## hexagonal Gd3Ni7B2 (P63/mmc, no. 194)
DFT-r2SCAN results
elongation of the Wulff polyhedron: 1
degree of flatness of the equilibrium particle shape: 1.092
percentage of total facet area from the dominant form in the equilibrium morphology: 39 %
Wulff-shape surface energy Σγ_hkl A_hkl/ΣA_hkl: 1.64 J/m^2
formation energy E_f of 5 nm NPs: -0.272 eV per atom
sphericity (Wulff construction): 0.96

## orthorhombic TiMoGe (Pnma, no. 62)
DFT-r2SCAN results
magnetic moment: 0.0 μB/atom

## orthorhombic PrTeSe2 (Cmcm, no. 63)
r2SCAN+D4 results
ΔH_f: -1.4 eV per atom

## trigonal PbSb2O6 (P-31m, no. 162)
DFT-r2SCAN results
computed bandgap energy: 2.6 eV
measured: band gap 3.54 eV (powder, UV-vis diffuse reflectance)

## (10-1) monoclinic Sb4As2Se3 surface (C2/m, no. 12)
r2SCAN+rVV10 results
VBM depth below vacuum: 4.8 eV

## triclinic NiAsO3 (P1, no. 1)
r2SCAN+U+rVV10 results
mean atomic volume: 12 Å^3/atom

## orthorhombic Na2AgP (Cmcm, no. 63)
DFT-HSE06 results
computed smallest valence-to-conduction band separation at the same k-point: 1.32 eV
computed SOC-corrected band gap: 1.26 eV

## MgHfO3 (R3c), (11-26) surface
r2SCAN+rVV10 results
specific surface energy: 2.1 J/m^2

## tetragonal ZnIn2GeN4 (I-42m, no. 121), Li substituting for Zn
r2SCAN, against HSE06's band edges results
acceptor charge transition level referenced to the VBM: 0.33 eV
deepest defect energy level (above the VBM or below the CBM, whichever is closer): 0.33 eV

## tetragonal CrNi6Cu (P4/mmm, no. 123)
DFT-r2SCAN results
mean atomic volume: 11 Å^3/atom

## tetragonal Pt2CuAl (P4/mmm, no. 123)
DFT-r2SCAN results
computed bandgap energy: 0.0 eV

## cubic CoNi7 (Fm-3m, no. 225)
DFT-r2SCAN results
density: 9.23 g/cm³
energy above the convex hull of competing phases: 11 meV per atom
crystal binding energy relative to isolated atoms: 4.66 eV per atom
density of states at the Fermi level: 1.00 per eV per atom

## orthorhombic ZnFeGaO4 (Imma, no. 74)
DFT-r2SCAN results
maximum local moment m_max: 3.92 μ_B
volume magnetization μ_0M: 0.00 T
energy of the lowest non-ferromagnetic order relative to the ferromagnetic state: -19 meV per magnetic atom

## (101) tetragonal YNi2Ge3 surface (I4/mmm, no. 139), spin polarisation off
DFT-r2SCAN results
specific surface energy: 1.5 J/m^2

## rutile WO2 (P42/mnm, no. 136)
DFT-r2SCAN results
bulk modulus B_0: 316 GPa

## tetragonal Sr3Si2O7 (I4/mmm, no. 139), spin polarisation off
DFT-r2SCAN results
mean atomic volume: 11 Å^3/atom

## GaSb
r2SCAN+rVV10 results
elongation of the Wulff polyhedron: 1
degree of flatness of the equilibrium particle shape: 1
Wulff-shape surface energy Σγ_hkl A_hkl/ΣA_hkl: 0.715 J/m^2
formation energy E_f of 5 nm NPs: -0.046 eV per atom
sphericity (Wulff construction): 0.95

## (100) cubic Lu2CdO4 surface (Fd-3m, no. 227)
DFT-r2SCAN results
specific surface energy: 1.2 J/m^2

## tetragonal CaCoN (P42/mmc, no. 131)
DFT-r2SCAN results
magnetic moment: 0.0 μB/atom

## wurtzite-stannite Cu2HgGeS4 (Pmn21)
DFT-r2SCAN results
density: 5.51 g/cm³
energy above the convex hull of competing phases: 1 meV per atom
crystal binding energy relative to isolated atoms: 3.37 eV per atom
measured: density 5.526 g/cm³ (wurtz-stannite, 300 K, X-ray)

## orthorhombic Nb2Ga3 (Fdd2, no. 43)
DFT-r2SCAN results
density: 8.22 g/cm³
energy above the convex hull of competing phases: 40 meV per atom
crystal binding energy relative to isolated atoms: 4.63 eV per atom
density of states at the Fermi level: 0.46 per eV per atom

## tetragonal CaAu4Zn2 (I4/mmm, no. 139), neutral Zn vacancy defect, Zn-rich chemical potentials
DFT-r2SCAN results
E_f: 1.0 eV

## rhombohedral Mg2Pt3Ga (R-3m, no. 166)
DFT-r2SCAN results
elastic shear modulus: 68 GPa
elastic modulus (E): 178 GPa

## tetragonal Ag2HgSnTe4 (I-4, no. 82)
r2SCAN+rVV10 results
mean atomic volume: 33 Å^3/atom